Calculated properties

wurtzite ZnS, -2.4% biaxial strain in the (11-20) plane by Stillinger-Weber (force field) -> V/N 19.4 Å³/atom; vs experiment: unstrained ZnS (P63mc): volume 19.81 Å³/atom (diffraction)
MnCoPt6 (Pmm2) by MACE-MPA-0 (machine-learned potential) -> wavenumber of the lowest-lying optical phonon at the Brillouin zone centre (negative if imaginary) 61.25 1/cm
YP2 (No. 191) by DFT-PBE -> density of states within about 0.2 eV of the Fermi energy 0.390 states/eV per atom, mean magnitude of the group velocity on the Fermi surface 9.209 10⁵ m/s
hexagonal MoP, -1.6% uniaxial strain along [0001] by LDA (VWN) -> density of states within about 0.2 eV of the Fermi energy 0.397 states/eV per atom, mean magnitude of the group velocity on the Fermi surface 6.154 10⁵ m/s
ZrHfS4, two-dimensional crystal, +1.2% uniaxial strain along a shortest lattice vector by HSE06@PBE -> E_vac − E_CBM 4.80 eV
GaAlP2 (P-4m2) by PET-OMat-S (machine-learned potential) -> V/N 20.9 Å³/atom
SbBN2 (C2/m), +2.4% biaxial strain in the (100) plane, other dimensions held by rVV10 (remark: doubtful: the gap is so narrow that the bands may be inverted) -> reciprocal of the direction-averaged inverse hole effective mass 0.606 m0
HPTe3 (No. 148) by DFT-PBEsol -> D_calc 6.403 g/cm³, average nearest-neighbour interatomic distance 2.352 Å, unit-cell edge length a 6.972 Å, lattice parameter c 15.33 Å, average distance from the P site to its 6 nearest neighbors 2.816 Å
Zr4Co7Ge6 (Im-3m), -0.8% biaxial strain in the (001) plane by PET-OMat-S (machine-learned potential) -> strain energy 1.831 meV/atom, average in-plane normal stress (+ tensile, − compressive) -2.538 GPa
Ni4CoRu3 (No. 10), +3.38% shear strain between [001] and [010] by SevenNet-l3i5 (machine-learned potential) -> strain energy 2.482 meV/atom, τ 1.961 GPa
ZnMg5Se6 (No. 146) by DFT (LDA) -> conduction-band effective mass 0.17 m0
CO2 (No. 5) by PET-MAD-S 1.6 (machine-learned potential) -> V/N 9.1 Å³/atom; vs experiment: CO2 (Pa-3): volume 14.82 Å³/atom (150 K, diffraction)
NbAs (P-6m2) by optB88-vdW -> V/N 18.1 Å³/atom; vs experiment: NbAs (I41md): volume 17.39 Å³/atom (diffraction)
B2CS (No. 160), at 4.5 GPa by DFT-PBEsol -> wavenumber of the lowest-lying optical phonon at the Brillouin zone centre (negative if imaginary) 280.3 1/cm, orientationally averaged electronic relative permittivity ε_r,∞ 8.345
W3Mo (No. 40) by DFT-r2SCAN -> V/N 16.1 Å³/atom
wurtzite CdS, -0.75% biaxial strain in the (0001) plane by SevenNet-0 (machine-learned potential) -> strain energy 0.756 meV/atom, average in-plane normal stress (+ tensile, − compressive) -0.623 GPa
CoK2Ge2O6 (No. 20) by PBE+U -> V/N 16.3 Å³/atom
GeBiSbTe4, two-dimensional crystal by HSE06@PBE -> valence band maximum below the vacuum level 5.23 eV
MoTiS4 (No. 187), +1.5% uniaxial strain along [1-100] by PBE+D3(BJ) -> unit-cell edge length a 3.252 Å, lattice parameter c 11.83 Å, D_calc 4.211 g/cm³, average nearest-neighbour interatomic distance 2.411 Å, d_min(Ti–first shell) 2.409 Å, longest Ti–X distance (X = first-shell neighbor) 2.413 Å
GaAl2YN4 (No. 65), +3% biaxial strain in the (010) plane by RPBE -> calculated E_g (direct) 1.659 eV
Zr2BiRbO6 (No. 123) by optB88-vdW (remark: doubtful) -> reciprocal of the direction-averaged inverse hole effective mass 1.875 m0
Pd3Cu (Pmmm) by EAM (force field) -> Hill-averaged shear modulus G_H 48.66 GPa, polycrystalline Young's modulus (Hill) 133.8 GPa, Voigt-Reuss-Hill Poisson ratio ν_VRH 0.375, longitudinal sound speed in the polycrystalline material 4.657 km s⁻¹, isotropic aggregate V_S 2.080 km s⁻¹, Debye temperature from elastic constants 289.0 K
SnMgO2 (No. 11), +0.5% uniaxial strain along [010] by MACE-MPA-0 (machine-learned potential) -> strain energy 0.055 meV/atom, uniaxial normal stress (compression negative) 0.207 GPa
InGaAlP3 (P3m1), -3% biaxial strain in the (0001) plane by GW (G₀W₀@PBEsol) -> calculated band-gap energy 1.56 eV